{"compound": "CoNiPt2", "space_group": "#119", "method": "WC", "total magnetic moment per atom [μB/atom]": 0.80}
{"compound": "Pt2S6Sn", "space_group": "#164", "system": "+1% (0001) biaxial strain", "method": "hybrid DFT (HSE06)", "calculated band gap [eV]": 0.81}
{"compound": "high quartz (O2Si)", "system": "+1.2% (10-10) biaxial strain", "method": "PET-OMat-S (machine-learned potential)", "V/N [Å³ per atom]": 14.2, "lab value": "unstrained O2Si (P6222): volume 13.23 Å³/atom (diffraction)"}
{"compound": "Ga3N8V3", "space_group": "#174", "system": "+1.6% [11-20] uniaxial strain, lateral dimensions fixed", "method": "revPBE", "remark": "doubtful: it includes the strain energy of another functional's geometry", "strain energy [meV atom⁻¹]": -8.888}
{"compound": "L12 InPt3", "space_group": "#221", "method": "DFT (LDA)", "V/N [Å³ per atom]": 15.7, "lab value": "volume 15.86 Å³/atom (diffraction)"}
{"compound": "ordered Mg0.4Zn0.6O", "space_group": "#8", "method": "AM05", "calculated direct band gap [eV]": 1.740, "lab value": "Mg0.4Zn0.6O (alloy, wurtzite, P63mc): optical gap 4.35 eV (film, 298 K, direct-gap plot, excitonic edge, barrier layer, optical transmittance)"}
{"compound": "ordered CdTe0.75Se0.25", "space_group": "#215", "system": "under biaxial strain of +3% in the (111) plane, other dimensions fixed", "method": "PET-OMAD-S (machine-learned potential)", "strain energy [meV atom⁻¹]": 16.92, "avg. in-plane stress (+ = tension) [GPa]": 2.581}
{"compound": "S2Se3TeZn6", "space_group": "#8", "system": "-2.4% [010] uniaxial strain", "method": "HSE06@PBE", "calculated band gap [eV]": 1.84}